{"compound": "sodium metaphosphate (NaPO3)", "space_group": "P-1, #2", "method": "r2SCAN meta-GGA", "shear modulus [GPa]": 28, "Young's modulus [GPa]": 70}
{"compound": "Zr5Pb2B8 (zirconium lead boride)", "space_group": "P-3m1, #164", "method": "r2SCAN meta-GGA", "shear modulus [GPa]": 71, "Young's modulus [GPa]": 177}
{"compound": "FeCo2Rh9 intermetallic", "space_group": "P-3m1, #164", "method": "r2SCAN meta-GGA", "formation energy [eV/atom]": 0.0}
{"compound": "CaLaGaHfO6", "space_group": "Pc", "system": "(11-2) surface", "method": "r2SCAN meta-GGA", "surface energy [J/m2]": 1.4}
{"compound": "TiSi9C10", "space_group": "P-4m2", "method": "HSE06 hybrid DFT", "calculated band gap [eV]": 1.9}
{"compound": "sodium germanate (Na2GeO3)", "space_group": "Cmc21, #36", "method": "DD-r2SCANH with spin-orbit coupling", "excess of the least direct gap over the band gap by DD-r2SCANH [eV]": 0.20}
{"compound": "CaHf2N2 (calcium hafnium nitride)", "space_group": "C2/m, #12", "method": "r2SCAN meta-GGA", "volume [Å³/atom]": 15}
{"compound": "α-gallium oxyhydroxide", "method": "r2SCAN+rVV10", "formation energy [eV/atom]": -1.8, "lab value": "formation enthalpy = -705.1 kJ/mol, or -1.827 eV/atom (powder, from solubility measurements and heat-capacity entropy)"}
{"compound": "Na2PbS2 (sodium lead sulfide)", "space_group": "P-3, #147", "method": "r2SCAN meta-GGA", "density [g/cm³]": 4.26, "energy above competing phases [meV/atom]": 15, "cohesive energy [eV/atom]": 3.19}
{"compound": "molybdenum disilicide (MoSi2)", "space_group": "Pnma, #62", "method": "r2SCAN, from the Fermi surface", "mean plasma frequency [eV]": 1.48}
{"compound": "PtTlPb intermetallic", "space_group": "P4/nmm, #129", "system": "(201) facet", "method": "r2SCAN+rVV10", "surface energy [J/m2]": 0.7}
{"compound": "Tl4Ru4O13 (thallium ruthenium oxide)", "space_group": "R-3m, #166", "system": "neutral missing oxygen atom, at the O-rich extreme", "method": "r2SCAN meta-GGA", "formation energy [eV]": 1.3}
{"compound": "Sc5Se2S6", "space_group": "P4332", "system": "(100) surface", "method": "r2SCAN+rVV10", "surface energy [J/m2]": 0.6}
{"compound": "Ca4Fe14O25 (calcium iron oxide)", "space_group": "R32, #155", "system": "(01-12) facet", "method": "r2SCAN+U", "surface energy [J/m2]": 1.3}
{"compound": "Ca5Au2Sb (calcium gold antimonide)", "space_group": "I4/mcm, #140", "system": "(105) facet", "method": "r2SCAN meta-GGA", "surface energy [J/m2]": 0.7}
{"compound": "Zr3SiC", "space_group": "Cmcm, #63", "system": "(010) facet", "method": "r2SCAN meta-GGA", "surface energy [J/m2]": 2.0}
{"compound": "Hf6Mn7Cd8 intermetallic", "space_group": "P-1, #2", "method": "r2SCAN meta-GGA", "bulk modulus [GPa]": 78}
{"compound": "In4As3Se", "space_group": "I-42m, #121", "method": "r2SCAN+rVV10", "formation energy [eV/atom]": -0.3}
{"compound": "PbSn7Te8 (lead tin telluride)", "space_group": "Fm-3m, #225", "method": "r2SCAN+rVV10", "bulk modulus [GPa]": 46}
{"compound": "NiPd2Sn6 intermetallic", "space_group": "P-3m1, #164", "method": "r2SCAN meta-GGA", "formation energy [eV/atom]": -0.3}
{"compound": "Y11Ge10", "space_group": "I4/mmm", "method": "r2SCAN meta-GGA", "bulk modulus [GPa]": 78}
{"compound": "Rh4Zn2SnGe", "space_group": "P4/mmm", "method": "r2SCAN+rVV10", "calculated band gap [eV]": 0.0}
{"compound": "HfAl2Ge (hafnium aluminum germanide)", "space_group": "I4/mmm, #139", "method": "r2SCAN meta-GGA", "states at Fermi level [per eV per atom]": 0.356}
{"compound": "MgAuTe2 (magnesium gold telluride)", "space_group": "P-3m1, #164", "system": "(10-10) facet", "method": "r2SCAN+rVV10", "remark": "perhaps lowered by a distortion", "surface energy [J/m2]": 0.3}